First-principles data

Crystal, Space group, Case, Theory, Remark, Cell volume per atom [Å3/atom], expt.
MgZnO2, R3m, -2.25% biaxial strain in the (10-10) plane, DFT-PBEsol, -, 12, -
A15 V3Si, Pm-3n, +1% biaxial strain in the (001) plane, DFT-PBEsol, -, 13, unstrained V3Si (Pm-3n): volume = 13.03 Å³/atom (diffraction)
NaBiHf₂O₆, "P4/mmm, No. 123", pressurized to 5 GPa, DFT (r2SCAN), -, 13, -
CsO₃Cl, "Pmn2₁, No. 31", -, DFT (LDA), -, 17, "CsO3Cl (R3m): volume = 19.67 Å³/atom (298 K, diffraction)"
CuBiAsCl, P3m1, -, PBE+D3(BJ), -, 27, -
Fe₃CoPtNi, "P3m1, No. 156", "(0001) biaxial strain, ε = -0.75%", EAM (force field), -, 11, -
PdCo₃Si₈, "Cmmm, No. 65", -, SevenNet-0 (machine-learned potential), -, 14, -
PdNiGe, "P3m1, No. 156", "(0001) biaxial strain, ε = +1.6%", DFT-PBEsol, doubtful: it relaxed to a cell whose proportions differ from the given one's by over 8%, 13, -